Calculated properties

* monoclinic YCuS2 in P21/c, #14: r²SCAN+rVV10 atomic volume 18 Å^3/atom; vs lab value: YCuS2 (Pnma): volume = 21.06 Å³/atom (diffraction)